At the r2SCAN+D3(BJ)-ATM level, Au3Cu [Pm-3m, cubic] shows a density of states N(E) averaged over approximately EF ± 0.4 eV of 0.260 states/eV per atom.
According to DFT (PBEsol), NaBa3BiO6 [R-3c] has a theoretical widest gap in the density of states around EF of 2.048 eV and a theoretical E_LUMO − E_HOMO of 2.048 eV.
According to HSE06 hybrid DFT, the (100) surface of W2Mo8Cr [C2/m] (15.3 Å film) has a WF of 4.23 eV.
According to WC, the neutral ruthenium vacancy (site 1 of 2) in Ti6Ru7Al16 [Fm-3m, cubic] (supercell size: 29 atoms, reference: pure elements) (remark: doubtful: it includes the strain energy of another functional's geometry) has a formation energy of 1.34 eV.
In the lab, GaTe0.5Se0.5 (alloy, monoclinic, C2/m) shows a band gap of 1.8 eV (nanostructure, photoluminescence). According to HSE06+D3, Ga2TeSe [Pnma, orthorhombic] has a theoretical min. direct gap of 1.388 eV and a harmonic mean of the directional hole effective masses of 0.320 m_0.
According to DFT (PBEsol), a neutral S vacancy (site 3 of 3) in Y8S7 [I4/mmm] (30-atom cell, S-rich) has a formation energy of 4.26 eV.
At the AM05 level, zirconium replacing barium in Ba2CuO3 [Immm, orthorhombic] (1/10 substitution) shows a density of states N(E) averaged over approximately EF ± 0.4 eV of 0.195 states/eV per atom.
At the HSE06 hybrid DFT level, a neutral helium interstitial in ZnInF5 [C2/c, monoclinic] (calculated in a cell of 28 atoms) shows a theoretical widest gap in the density of states around EF of 5.638 eV and a theoretical E_LUMO − E_HOMO of 5.638 eV.